Relaxed structures from a DFT study of interstitial N in PbS (Fm-3m)

They can include metastable forms and reference structures, such as a clean host or a free molecule. Learned potentials proposed many of the starting structures, and made any amorphous part.

A periodic cell (NPb27S27, charge -3), relaxed in HSE06:
55
Lattice="8.9129 0 -8.9129 0 8.9129 -8.9129 8.9129 8.9129 0" pbc="T T T"
S 11.675 11.702 -15.065
S 15.066 15.067 -15.077
S 8.931 8.899 -14.859
Pb 14.677 12.12 -14.666
Pb 12.08 14.662 -14.659
N 13.376 13.379 -13.358
Pb 12.068 12.121 -12.056
Pb 14.682 14.655 -12.054
S 8.95 5.92 -11.891
Pb 11.869 5.963 -11.867
Pb 8.916 8.91 -11.898
S 11.867 8.89 -11.874
S 5.911 8.952 -11.916
S 8.844 11.85 -11.889
Pb 5.96 11.869 -11.868
S 15.069 11.691 -11.671
S 11.66 15.07 -11.672
S 11.872 5.931 -8.958
S 5.941 11.849 -8.985
S 8.913 2.94 -8.916
Pb 5.941 2.97 -8.861
Pb 2.976 5.94 -8.851
S 5.935 5.921 -8.878
Pb 8.92 5.922 -8.909
S 2.969 8.901 -8.897
Pb 5.93 8.91 -8.91
S 8.911 8.893 -8.918
Pb 11.897 8.912 -8.913
S 14.851 8.893 -8.937
Pb 8.915 11.881 -8.909
S 8.905 14.837 -8.921
Pb 8.914 17.818 -8.913
S 11.883 11.858 -8.841
S 5.95 2.971 -5.95
S 8.868 5.929 -5.953
Pb 5.96 5.961 -5.957
S 5.954 8.886 -5.96
Pb 11.872 11.873 -5.955
Pb 5.931 0.057 -5.932
Pb 8.867 2.974 -5.937
Pb 0.061 5.938 -5.939
S 2.971 5.96 -5.941
Pb 2.986 8.882 -5.929
Pb 8.913 8.912 -5.929
S 11.908 8.967 -5.92
S 8.987 11.856 -5.947
Pb 2.984 0.058 -2.981
Pb 0.052 2.972 -2.973
S 2.966 2.974 -2.965
Pb 8.852 5.938 -2.97
S 5.928 5.95 -2.986
Pb 5.93 8.874 -2.981
S 8.889 8.893 -2.976
Pb 5.943 5.938 -0.06
Pb 2.977 2.973 -0.046

A periodic cell (NPb27S27, charge +1, net moment 2 μB), relaxed in HSE06 with forces of up to 0.15 eV/Å left:
55
Lattice="8.9129 0 -8.9129 0 8.9129 -8.9129 8.9129 8.9129 0" pbc="T T T"
N 12.419 11.34 -15.431
S 8.95 8.975 -14.869
S 14.826 14.831 -14.862
Pb 17.785 14.861 -14.898
S 11.519 12.244 -14.509
S 8.954 5.944 -11.893
S 5.975 8.907 -11.889
Pb 8.915 8.917 -11.934
S 11.924 8.963 -11.896
Pb 5.955 11.877 -11.897
S 8.934 11.896 -11.879
S 14.855 11.872 -11.88
Pb 14.837 14.84 -11.932
S 11.911 14.888 -11.862
Pb 11.911 11.858 -11.636
Pb 8.903 5.926 -8.959
Pb 5.973 8.861 -8.996
Pb 11.867 8.885 -8.978
Pb 8.886 11.871 -8.976
Pb 14.879 11.865 -8.974
Pb 11.862 14.868 -8.978
S 8.928 2.957 -8.886
S 5.971 5.928 -8.912
S 11.921 5.899 -8.864
S 2.998 8.847 -8.945
S 8.94 8.903 -8.917
S 14.869 8.908 -8.907
S 11.896 11.842 -8.856
S 5.979 11.872 -8.94
S 8.939 14.847 -8.901
Pb 8.646 2.946 -6.017
Pb 5.947 5.956 -5.98
Pb 11.895 6.208 -6.016
Pb 2.995 8.826 -6.033
Pb 8.866 8.889 -5.987
Pb 14.863 8.887 -5.981
S 11.92 8.985 -5.96
Pb 6.039 11.825 -6.031
S 5.874 2.951 -5.938
S 2.978 5.967 -5.924
S 8.92 5.987 -5.938
S 5.981 8.869 -5.947
S 8.904 11.917 -5.941
Pb 11.857 11.91 -5.949
S 2.997 2.995 -2.983
S 5.965 5.933 -2.973
Pb 8.904 5.926 -3.023
Pb 2.955 5.952 -3
Pb 5.946 8.89 -2.999
S 8.949 8.931 -2.986
Pb 11.871 8.891 -2.982
Pb 8.894 11.884 -3.001
Pb 3.013 2.913 -0.123
Pb 5.937 5.936 -0.052
Pb 8.884 8.888 -0.059

A periodic cell (NPb27S27, charge +3), relaxed in HSE06 with forces of up to 0.36 eV/Å left:
55
Lattice="8.9129 0 -8.9129 0 8.9129 -8.9129 8.9129 8.9129 0" pbc="T T T"
N 12.247 11.266 -15.284
S 8.973 9.046 -14.909
S 14.731 14.802 -14.874
Pb 8.945 5.96 -14.82
Pb 6.014 8.881 -14.816
S 11.386 12.195 -14.388
S 8.932 5.902 -11.968
S 11.875 9.099 -12.021
S 8.956 11.9 -12.002
Pb 8.932 2.986 -11.855
S 5.916 8.929 -11.913
Pb 8.96 8.943 -11.883
S 14.822 11.881 -11.875
S 11.874 14.909 -11.93
Pb 11.935 5.949 -11.798
Pb 6.015 5.966 -11.823
Pb 3.021 8.892 -11.802
Pb 5.986 11.897 -11.821
Pb 8.958 14.871 -11.849
Pb 11.983 11.865 -11.615
S 8.888 8.927 -8.958
S 8.874 14.829 -8.957
Pb 5.979 2.969 -8.928
S 8.867 2.96 -8.92
S 5.877 5.915 -8.934
S 11.836 5.881 -8.86
Pb 3.005 5.974 -8.911
Pb 8.946 5.961 -8.883
S 2.928 8.896 -8.946
Pb 6.012 8.878 -8.917
Pb 11.903 8.863 -8.921
S 14.788 8.916 -8.91
Pb 3.021 11.812 -8.945
S 5.874 11.86 -8.894
Pb 8.883 11.886 -8.916
S 11.808 11.861 -8.901
Pb 5.978 14.854 -8.878
Pb 8.904 17.794 -8.92
Pb 8.617 2.962 -5.996
S 2.934 5.906 -5.965
S 8.886 5.93 -5.99
Pb 3.044 8.834 -5.962
S 5.93 8.888 -5.961
S 11.899 8.971 -6.012
S 8.919 11.909 -5.978
S 5.884 2.941 -5.905
Pb 2.953 3.013 -5.902
Pb 6.016 5.984 -5.894
Pb 11.941 6.194 -5.89
Pb 8.883 8.903 -5.929
Pb 6.016 11.832 -5.948
S 2.965 3.041 -3.033
S 5.911 5.927 -3.005
S 8.908 8.958 -3.034
Pb 6.01 8.89 -2.909

A periodic cell (NPb27S27, charge -2, net moment 1 μB), relaxed in HSE06:
55
Lattice="8.9129 0 -8.9129 0 8.9129 -8.9129 8.9129 8.9129 0" pbc="T T T"
S 15.064 15.083 -15.091
S 11.753 11.685 -14.984
S 8.943 8.909 -14.862
Pb 14.708 12.078 -14.693
Pb 12.064 14.771 -14.673
N 13.394 13.371 -13.346
Pb 12.046 12.079 -12.033
Pb 14.72 14.773 -12.021
S 8.862 5.926 -11.905
Pb 11.861 5.952 -11.853
S 5.889 8.839 -11.937
Pb 8.924 8.922 -11.893
S 11.856 8.894 -11.866
Pb 5.951 11.863 -11.875
S 8.822 11.867 -11.891
S 14.989 11.663 -11.753
S 11.647 15.083 -11.676
S 5.921 5.928 -8.963
S 14.85 8.904 -8.952
S 5.935 11.867 -9.005
S 8.911 2.947 -8.915
Pb 5.941 2.969 -8.882
Pb 2.972 5.946 -8.857
Pb 8.927 5.932 -8.9
S 11.881 5.937 -8.881
Pb 0.004 8.911 -8.911
S 2.965 8.911 -8.884
Pb 5.934 8.921 -8.902
S 8.908 8.891 -8.918
Pb 11.898 8.917 -8.916
Pb 8.916 11.885 -8.911
S 8.903 14.837 -8.924
S 11.882 11.875 -8.825
Pb 5.957 0.061 -5.956
S 5.973 3.014 -5.984
Pb 5.974 5.952 -5.965
S 5.96 8.893 -5.971
Pb 11.874 11.865 -5.953
Pb 8.89 2.97 -5.935
Pb 0.056 5.944 -5.941
S 3.021 5.886 -5.895
S 8.948 5.935 -5.946
Pb 2.988 8.873 -5.925
Pb 8.912 8.918 -5.929
S 11.928 8.851 -5.899
S 9 11.874 -5.945
Pb 2.961 0.06 -2.954
Pb 0.033 2.969 -2.973
S 5.869 5.873 -3.042
Pb 8.859 5.947 -2.962
Pb 5.93 8.863 -2.983
S 8.874 8.903 -2.976
S 2.932 3.014 -2.937
Pb 5.952 5.949 -0.055
Pb 2.978 2.97 -0.023

A periodic cell (NPb27S27, charge +2, net moment 1 μB), relaxed in DD-RSH-CAM:
55
Lattice="8.9129 0 -8.9129 0 8.9129 -8.9129 8.9129 8.9129 0" pbc="T T T"
N 12.366 11.255 -15.393
S 9.003 9.011 -14.888
S 14.782 14.818 -14.861
Pb 14.876 17.811 -14.873
S 11.554 12.256 -14.511
S 11.913 9.009 -11.971
S 8.965 5.935 -11.917
Pb 2.983 8.886 -11.87
S 5.959 8.92 -11.9
Pb 8.918 8.926 -11.94
Pb 5.958 11.88 -11.881
S 8.936 11.894 -11.878
S 14.854 11.877 -11.89
Pb 14.854 14.847 -11.914
S 11.905 14.86 -11.89
Pb 11.927 11.879 -11.641
Pb 8.892 5.927 -8.962
Pb 5.974 8.869 -8.992
Pb 11.868 8.891 -8.973
Pb 8.881 11.871 -8.966
Pb 14.872 11.864 -8.963
Pb 11.859 14.88 -8.985
S 8.926 2.955 -8.896
S 5.956 5.913 -8.908
S 2.981 8.88 -8.945
S 8.939 8.913 -8.931
S 14.858 8.91 -8.897
S 5.963 11.874 -8.922
S 8.941 14.828 -8.918
S 11.901 5.88 -8.836
S 11.875 11.86 -8.836
Pb 8.66 2.969 -6.011
Pb 5.963 5.962 -5.968
S 8.918 5.969 -5.958
Pb 11.913 6.181 -6.015
Pb 3.001 8.814 -6.024
Pb 8.869 8.886 -5.986
S 11.923 8.98 -5.98
Pb 6.045 11.827 -6.008
Pb 8.872 14.863 -5.993
S 5.858 2.961 -5.932
S 2.95 5.892 -5.918
S 5.975 8.892 -5.946
S 8.898 11.927 -5.946
Pb 11.86 11.901 -5.945
S 2.989 2.998 -2.99
S 5.959 5.921 -2.982
Pb 8.91 5.933 -3.023
Pb 2.974 5.958 -2.987
Pb 5.974 8.897 -2.989
S 8.96 8.944 -3
Pb 8.903 11.889 -3.003
Pb 3.002 2.906 -0.123
Pb 8.891 8.884 -0.066
Pb 5.947 5.929 -0.049

A periodic cell (NPb27S27, net moment 1 μB), relaxed in DD-RSH-CAM:
55
Lattice="8.9129 0 -8.9129 0 8.9129 -8.9129 8.9129 8.9129 0" pbc="T T T"
N 12.421 12.488 -15.497
Pb 14.773 11.988 -14.965
S 8.913 8.847 -14.785
S 14.93 14.887 -14.821
S 11.539 11.527 -14.52
Pb 8.86 8.905 -11.925
Pb 14.793 8.934 -11.946
S 11.93 14.835 -11.877
Pb 14.827 14.85 -11.918
S 8.954 5.928 -11.84
S 5.966 8.926 -11.843
S 11.908 8.895 -11.798
S 8.913 11.868 -11.795
S 14.848 11.914 -11.825
Pb 11.879 11.864 -11.697
Pb 8.871 5.934 -8.952
Pb 5.907 8.921 -8.958
Pb 11.851 14.846 -8.972
Pb 11.91 3.066 -8.93
S 5.994 5.977 -8.877
S 11.952 6.025 -8.927
Pb 11.839 8.913 -8.948
S 14.926 8.94 -8.878
Pb 17.801 8.93 -8.949
S 6.045 11.93 -8.909
Pb 8.875 11.878 -8.938
Pb 14.83 11.889 -8.933
S 8.973 14.885 -8.871
S 8.998 3.004 -8.812
S 3.035 8.942 -8.807
S 8.965 8.928 -8.841
S 11.962 11.911 -8.819
Pb 11.885 5.913 -6.056
Pb 8.723 2.935 -5.963
Pb 5.915 5.925 -5.976
Pb 2.939 8.699 -6.017
Pb 8.837 8.897 -5.975
Pb 14.799 8.91 -5.982
Pb 8.852 14.824 -5.975
S 5.824 2.943 -5.897
S 3.04 5.861 -5.926
S 8.999 5.881 -5.911
S 11.889 8.847 -5.862
S 5.913 8.879 -5.913
Pb 11.825 11.827 -5.926
S 8.89 11.85 -5.861
S 2.965 2.979 -2.991
Pb 5.898 2.958 -3.006
Pb 2.924 5.913 -2.997
Pb 8.888 5.91 -3.023
Pb 11.828 8.888 -3.01
Pb 8.871 11.862 -3.01
S 5.978 5.964 -2.945
S 8.953 8.898 -2.914
Pb 5.953 5.986 -0.087

A periodic cell (NPb27S27, charge -1), relaxed in DD-RSH-CAM:
55
Lattice="8.9129 0 -8.9129 0 8.9129 -8.9129 8.9129 8.9129 0" pbc="T T T"
Pb 11.953 11.949 -17.813
N 12.493 12.42 -15.583
Pb 14.739 11.955 -15.02
Pb 11.903 14.663 -14.983
S 8.925 8.838 -14.756
S 14.892 14.903 -14.838
S 11.506 11.555 -14.529
Pb 14.778 8.938 -11.959
Pb 8.869 8.903 -11.922
Pb 14.804 14.846 -11.928
S 8.936 5.943 -11.819
S 5.968 8.921 -11.85
S 11.901 8.887 -11.789
S 8.906 11.872 -11.769
S 14.848 11.917 -11.844
S 11.934 14.87 -11.789
Pb 11.863 11.89 -11.726
Pb 5.904 8.91 -8.961
S 6.08 11.935 -8.954
Pb 8.906 0.027 -8.927
Pb 8.883 5.93 -8.931
S 6.013 5.98 -8.895
S 11.973 6.053 -8.904
Pb 11.841 8.914 -8.919
S 14.941 8.933 -8.895
Pb 8.903 11.881 -8.927
Pb 14.836 11.886 -8.95
S 8.977 14.901 -8.861
Pb 11.858 14.858 -8.943
S 9.02 3.013 -8.772
S 3.05 8.944 -8.82
S 8.968 8.92 -8.827
S 11.982 11.93 -8.839
Pb 8.724 2.966 -5.952
Pb 5.899 5.934 -5.989
Pb 2.923 8.753 -5.987
Pb 8.849 8.89 -5.964
Pb 14.763 8.9 -5.987
Pb 8.87 14.816 -5.971
S 5.829 2.962 -5.918
S 2.98 5.864 -5.874
S 8.88 5.921 -5.897
S 11.923 8.822 -5.872
S 5.95 8.876 -5.921
Pb 11.819 11.821 -5.925
S 8.9 11.853 -5.84
S 2.971 2.968 -3.026
Pb 5.868 2.962 -3.033
Pb 2.915 5.902 -3.017
Pb 8.883 5.918 -3.027
S 5.982 5.975 -2.953
Pb 11.826 8.893 -3.037
Pb 8.872 11.871 -3.021
S 8.935 8.899 -2.889
Pb 5.949 5.99 -0.084

A periodic cell (NPb27S27, charge -3), relaxed in DD-RSH-CAM:
55
Lattice="8.9129 0 -8.9129 0 8.9129 -8.9129 8.9129 8.9129 0" pbc="T T T"
S 11.676 11.703 -15.064
S 15.065 15.068 -15.077
S 8.932 8.899 -14.86
Pb 14.679 12.12 -14.668
Pb 12.079 14.662 -14.66
N 13.376 13.379 -13.358
Pb 12.067 12.121 -12.054
Pb 14.683 14.656 -12.053
S 8.945 5.921 -11.891
Pb 11.869 5.965 -11.866
S 5.91 8.947 -11.917
Pb 8.915 8.909 -11.897
S 11.866 8.899 -11.874
S 8.847 11.847 -11.888
Pb 5.961 11.869 -11.867
S 15.068 11.692 -11.671
S 11.661 15.071 -11.673
S 11.872 5.932 -8.954
S 5.942 11.846 -8.982
S 8.913 2.937 -8.916
Pb 5.942 2.969 -8.862
Pb 2.975 5.94 -8.852
S 5.936 5.921 -8.882
Pb 8.919 5.922 -8.909
S 2.969 8.902 -8.896
Pb 5.93 8.909 -8.912
S 8.911 8.893 -8.918
Pb 11.896 8.911 -8.912
S 14.852 8.893 -8.938
Pb 8.915 11.88 -8.909
S 8.905 14.837 -8.921
Pb 8.914 17.817 -8.913
S 11.883 11.855 -8.844
S 5.95 2.971 -5.95
S 8.872 5.929 -5.953
Pb 5.96 5.963 -5.958
S 5.954 8.894 -5.961
Pb 11.872 11.873 -5.955
Pb 5.932 0.057 -5.934
Pb 8.868 2.973 -5.938
Pb 0.061 5.937 -5.939
S 2.971 5.961 -5.942
Pb 2.987 8.884 -5.929
Pb 8.915 8.911 -5.93
S 11.909 8.963 -5.92
S 8.985 11.853 -5.948
Pb 2.982 0.059 -2.979
Pb 0.052 2.97 -2.972
S 2.966 2.975 -2.965
Pb 8.852 5.937 -2.97
S 5.929 5.952 -2.986
Pb 5.929 8.875 -2.982
S 8.887 8.893 -2.976
Pb 5.943 5.938 -0.06
Pb 2.977 2.972 -0.045

A periodic cell (NPb27S27, charge +1, net moment 2 μB), relaxed in DD-RSH-CAM:
55
Lattice="8.9129 0 -8.9129 0 8.9129 -8.9129 8.9129 8.9129 0" pbc="T T T"
N 12.433 11.336 -15.446
S 8.949 8.971 -14.869
S 14.825 14.827 -14.862
Pb 17.782 14.865 -14.898
S 11.535 12.236 -14.525
S 8.955 5.943 -11.894
S 5.975 8.907 -11.888
Pb 8.914 8.917 -11.933
S 11.924 8.959 -11.896
Pb 5.958 11.877 -11.9
S 8.938 11.896 -11.883
S 14.859 11.871 -11.879
Pb 14.838 14.84 -11.93
S 11.911 14.888 -11.865
Pb 11.913 11.861 -11.655
Pb 8.902 5.926 -8.96
Pb 5.966 8.865 -8.99
Pb 11.868 8.888 -8.972
Pb 8.889 11.871 -8.976
Pb 14.87 11.866 -8.965
Pb 11.862 14.863 -8.977
S 8.929 2.956 -8.89
S 5.972 5.928 -8.913
S 11.921 5.893 -8.866
S 2.994 8.845 -8.941
S 8.938 8.903 -8.916
S 14.867 8.909 -8.906
S 5.978 11.873 -8.938
S 8.939 14.845 -8.901
S 11.893 11.843 -8.848
Pb 8.662 2.948 -6.017
Pb 5.946 5.953 -5.98
Pb 11.894 6.193 -6.015
Pb 2.989 8.828 -6.027
Pb 8.867 8.891 -5.987
Pb 14.857 8.892 -5.98
S 11.915 8.998 -5.956
Pb 6.043 11.829 -6.024
Pb 11.858 11.909 -5.952
S 5.865 2.953 -5.935
S 2.976 5.982 -5.923
S 8.921 5.985 -5.938
S 5.978 8.868 -5.943
S 8.891 11.916 -5.944
S 3.001 2.995 -2.971
S 5.964 5.932 -2.974
Pb 8.903 5.927 -3.021
Pb 2.957 5.955 -2.997
Pb 5.948 8.889 -3.002
S 8.952 8.93 -2.988
Pb 11.873 8.893 -2.983
Pb 8.894 11.884 -2.999
Pb 3.008 2.914 -0.128
Pb 5.938 5.933 -0.053
Pb 8.887 8.887 -0.061

A periodic cell (NPb27S27, charge +3), relaxed in DD-RSH-CAM with forces of up to 0.17 eV/Å left:
55
Lattice="8.9129 0 -8.9129 0 8.9129 -8.9129 8.9129 8.9129 0" pbc="T T T"
N 12.262 11.26 -15.3
S 8.973 9.04 -14.908
S 14.735 14.802 -14.873
Pb 8.948 5.965 -14.823
Pb 6.007 8.885 -14.817
S 11.404 12.191 -14.407
S 8.937 5.895 -11.967
S 11.875 9.09 -12.018
S 8.956 11.907 -11.999
Pb 8.933 2.98 -11.86
S 5.915 8.929 -11.913
Pb 8.958 8.945 -11.883
S 14.827 11.882 -11.874
S 11.876 14.911 -11.931
Pb 6.014 5.963 -11.825
Pb 11.935 5.956 -11.801
Pb 3.019 8.901 -11.807
Pb 5.983 11.893 -11.827
Pb 8.961 14.876 -11.849
Pb 11.976 11.867 -11.628
S 8.89 8.929 -8.956
S 8.876 14.825 -8.955
Pb 5.968 2.97 -8.919
S 8.867 2.959 -8.927
S 5.879 5.915 -8.935
S 11.836 5.883 -8.86
Pb 3.002 5.967 -8.905
Pb 8.946 5.959 -8.883
S 2.928 8.895 -8.946
Pb 6.006 8.88 -8.912
Pb 11.901 8.869 -8.917
S 14.788 8.917 -8.907
Pb 3.017 11.812 -8.924
S 5.878 11.856 -8.898
Pb 8.887 11.885 -8.915
S 11.809 11.863 -8.887
Pb 5.976 14.847 -8.877
Pb 8.906 17.796 -8.922
Pb 8.633 2.961 -5.996
S 2.938 5.903 -5.961
S 8.891 5.927 -5.987
Pb 3.044 8.856 -5.967
S 5.932 8.883 -5.958
S 11.898 8.979 -6.007
S 8.916 11.913 -5.974
S 5.872 2.945 -5.904
Pb 2.949 3.006 -5.902
Pb 6.01 5.974 -5.895
Pb 11.938 6.18 -5.892
Pb 8.887 8.91 -5.932
Pb 5.994 11.83 -5.949
S 2.962 3.044 -3.029
S 5.913 5.925 -3.005
S 8.91 8.96 -3.035
Pb 6.007 8.894 -2.912

A periodic cell (NPb27S27, charge -2, net moment 1 μB), relaxed in DD-RSH-CAM:
55
Lattice="8.9129 0 -8.9129 0 8.9129 -8.9129 8.9129 8.9129 0" pbc="T T T"
S 15.062 15.083 -15.089
S 11.754 11.686 -14.983
S 8.944 8.909 -14.863
Pb 14.713 12.075 -14.697
Pb 12.063 14.771 -14.674
N 13.394 13.36 -13.346
Pb 12.041 12.076 -12.028
Pb 14.72 14.771 -12.021
S 8.858 5.929 -11.905
Pb 11.86 5.955 -11.852
S 5.888 8.834 -11.938
Pb 8.922 8.921 -11.893
S 11.855 8.902 -11.866
Pb 5.951 11.861 -11.875
S 8.825 11.866 -11.891
S 14.988 11.664 -11.754
S 11.65 15.084 -11.678
S 5.921 5.93 -8.966
S 14.85 8.905 -8.952
S 5.935 11.865 -9.003
S 8.911 2.944 -8.915
Pb 5.941 2.97 -8.883
Pb 2.973 5.946 -8.856
Pb 8.926 5.931 -8.9
S 11.881 5.94 -8.876
Pb 0.003 8.909 -8.911
S 2.964 8.912 -8.883
Pb 5.934 8.921 -8.904
S 8.908 8.891 -8.918
Pb 11.897 8.917 -8.914
Pb 8.916 11.884 -8.911
S 8.903 14.838 -8.923
S 11.881 11.874 -8.827
Pb 5.957 0.063 -5.956
S 5.973 3.015 -5.983
Pb 5.975 5.955 -5.966
S 5.96 8.901 -5.971
Pb 11.875 11.863 -5.952
Pb 8.891 2.971 -5.935
Pb 0.057 5.944 -5.941
S 3.021 5.886 -5.895
S 8.953 5.937 -5.946
S 11.929 8.846 -5.898
Pb 2.989 8.872 -5.924
Pb 8.914 8.918 -5.929
S 8.998 11.873 -5.946
Pb 2.96 0.063 -2.954
Pb 0.031 2.97 -2.973
S 5.869 5.873 -3.042
Pb 8.858 5.947 -2.963
Pb 5.929 8.861 -2.984
S 8.873 8.904 -2.976
S 2.932 3.015 -2.938
Pb 5.951 5.949 -0.056
Pb 2.978 2.971 -0.021
